DFT results

Cu7Si2 (P-3m1, #164) was studied in r2SCAN meta-GGA, where its volume equals 12 Å3/atom.
Within r²SCAN-L, B1 YSb is found to have a volume of 30 Å3/atom. When it is measured, the volume is 29.28 Å³/atom (diffraction).
Within MACE-MPA-0 (machine-learned potential), BiAuCs2 (Cmcm, #63) (-1.5% biaxial strain in the (100) plane) is found to have a volume of 45 Å3/atom.
Within PET-MAD-S 1.6 (machine-learned potential), GeSi5 (P3m1, #156) (-1.2% uniaxial strain along [11-20]) is found to have a volume of 20 Å3/atom.
Cu2AgO4 (P2/m, #10) was studied in MACE-MPA-0 (machine-learned potential), where its volume equals 13 Å3/atom.
AlZr2O (P63/mmc, #194) was studied in DFT (PBEsol), where its volume equals 16 Å3/atom.
Within OFR2, SnAlAgSc (Pmmm, #47) is found to have a volume of 19 Å3/atom.
Within rMS-RPBEl, TaCr2 (Fd-3m) is found to have a volume of 14 Å3/atom. In experiments on TaCr2 (P63/mmc), the volume is 14.11 Å³/atom (diffraction).
Ga3PAs2 (P-3m1) was studied in DFT (PBEsol), where its volume equals 18 Å3/atom.
W2S3 (P21/m, #11) (+1% biaxial strain in the (001) plane) was studied in GFN1-xTB (tight binding), where its volume equals 17 Å3/atom.
Ga2Sb4P5As (P3m1) was studied in DFT (PBEsol), where its volume equals 27 Å3/atom.
Within sX-LDA, LaLiO2 (R-3m, #166) is found to have a volume of 13 Å3/atom.
HfMoSn2S8 (C2/m) was studied in PET-OMAD-S (machine-learned potential), where its volume equals 22 Å3/atom.
Ga7N2P2As3 (Cm) was studied in DFT (PBEsol), where its volume equals 18 Å3/atom.
Within DFT (PBEsol), CoErC (P42/mmc, #131) (-1.6% uniaxial strain along [100]) is found to have a volume of 14 Å3/atom.
Within DFT (PBEsol), Co7Ir5 (P3m1, #156) (remark: not the ground state) is found to have a volume of 12 Å3/atom.